Computed values

NaTaO3 (sodium tantalate) (space group No. 148) | DFT (PBEsol) (remark: doubtful) | direction-averaged hole mass mh (harmonic mean) 2.341 m0
Ga1 In2 S4 (space group No. 156) | r²SCAN+D3(BJ) | density of states within about 0.2 eV of the Fermi energy 0.413 states/eV per atom
ZB indium phosphide | DFT (PBEsol) | lattice constant a 5.881 Å | calculated density 4.760 g cm⁻³ | mean NN distance 2.547 Å; vs measured: a = 5.869 Å (cubic), density 4.81 g/cm³ (cubic, 300 K)
Co2 Fe1 Mn1 Ni4 (space group No. 25), +1% biaxial strain in the (010) plane, other dimensions held | DFT (PBE) | mean NN distance 2.505 Å | shortest bond length from Fe to its first coordination sphere 2.478 Å | maximum first-shell bond length around iron 2.529 Å
Ag2 Na1 S4 Sb1 (space group No. 121), at 2 GPa | DFT (PBE) | dilatation ΔV/V -4.778 %
Zr3HfO8 (space group Pmm2) | DFT (r2SCAN) | me* 0.86 m0
N5 Nb2 Ti3 (space group No. 166) | r²SCAN+rVV10 | density of states within about 0.2 eV of the Fermi energy 0.390 states/eV per atom
Na3 Sb1 Te4 (space group No. 221), on the lattice of Ag3SbTe4 | DFT (PBEsol) | stiffness matrix element C11 163.8 GPa | stiffness matrix element C12 15.07 GPa | stiffness matrix element C44 -12.26 GPa
Hf1 N7 Ta2 V4 (space group No. 12) | SevenNet-0 (machine-learned potential) | volume 10.0 Å^3/atom
ordered Si0.5Ge0.5 (space group No. 44) | Tersoff (force field) | compression modulus 86 GPa
K (space group Im-3m) | revPBE | stiffness matrix element C44 2.49 GPa | Hill-averaged Poisson ratio 0.337; vs measured: C44 1.88 GPa (single crystal), Poisson's ratio 0.35 (bcc)
Ga2Al2PAs3 (space group Amm2) | DFT (PBEsol) | volume 22.1 Å^3/atom
C2 Ta2 Ti1 (space group No. 166), on the lattice of Ta2VC2 | DFT-LDA | N(EF) 0.216 states/eV per atom
germanium-II | DFT (PBE) | density of states within about 0.2 eV of the Fermi energy 0.409 states/eV per atom | ⟨vF⟩ 12.99 10⁵ m/s | Voigt–Reuss–Hill shear modulus 32.49 GPa | E_Hill 84.25 GPa | energy relative to the P63/mmc phase 210.6 meV atom⁻¹; vs measured: Ge (Fd-3m): shear modulus 56.46 GPa, Young's modulus 128 GPa
NbRuCoAl (space group P4mm), -1.6% biaxial strain in the (001) plane | DFT (PBEsol) | calculated energy gap 0.00 eV
Hf2TaC3 (space group C2/m), C2/m order with 44% unlike pairs | DFT (r2SCAN) | calculated density 13.30 g cm⁻³ | mean NN distance 2.265 Å | lattice constant a 16.79 Å | b-axis length 3.231 Å | unit cell dimension c 5.600 Å | conventional unit-cell parameter β 109.4 deg
In2MnFeO6 (space group P-6m2), +3.38% shear strain between [0001] and [1-100] | DFT-LDA (remark: doubtful) | density of states within about 0.2 eV of the Fermi energy 0.100 states/eV per atom | spin polarization ratio near the Fermi energy -38.40 %
NiAs2 (nickel diarsenide) (space group No. 15), +2% uniaxial strain along [001] | PET-OMAD-S (machine-learned potential) | elastic strain energy 4.813 meV atom⁻¹ | σ (uniaxial, tension positive) 4.541 GPa
Bi1 Sb1 Sn1 Te4, sheet | DFT (PBEsol) | valence band maximum below the vacuum level 5.15 eV
N2 Na1 Nb1 (space group No. 166) | DFT (PBEsol) (remark: doubtful) | direction-averaged hole mass mh (harmonic mean) 0.312 m0
Ra2SrP2O8 (space group R-3m) | PET-MAD-S 1.6 (machine-learned potential) | min. optical phonon freq. at Γ (imag. as negative) -54.38 cm^-1
Al1 Ga2 N5 Y2 (space group No. 119) | DFT (PBEsol) | me* 0.22 m0
N3 Sc2 Y1 (space group No. 71) | DFT (r2SCAN) (remark: doubtful) | me* 0.22 m0
ScInN2 (space group R-3m) | PET-OMat-S+D3(BJ) (machine-learned potential) (remark: without LO-TO splitting) | top zone-centre optical mode 567 cm^-1
thortveitite-type scandium disilicate, +1% biaxial strain in the (001) plane | DFT (PBEsol) (remark: doubtful: the differences between the cells may be largely numerical noise or rounding) | me* 1.98 m0
Co1 Ni4 Si10 (space group No. 166) | DFT (r2SCAN) | density of states within about 0.4 eV of the Fermi energy 0.197 states/eV per atom
GeSe2 (germanium diselenide) (space group No. 122) | MACE-MPA-0 (machine-learned potential) (remark: without LO-TO splitting) | top zone-centre optical mode 251 cm^-1
ordered HgS0.8Te0.2 (space group No. 119) | PET-OMat-S (machine-learned potential) | formation energy from the elements -0.12 eV/atom
Pa3Sb4 (space group I-43d), +1% uniaxial strain along [110] | DFT (PBEsol) | density of states within about 0.4 eV of the Fermi energy 2.167 states/eV per atom | elastic strain energy 1.002 meV atom⁻¹ | σ (uniaxial, tension positive) 1.154 GPa
Sr3Hf2NbO9 (space group P-3m1) | DFT (PBEsol) | formation energy from the elements -3.28 eV/atom
monoclinic CoSb2 (space group P21/c) | DFT (PBEsol) | volume 19.6 Å^3/atom
Ag1 Cs1 F2 (space group No. 166) | PET-MAD-S 1.6 (machine-learned potential) | formation energy from the elements -1.94 eV/atom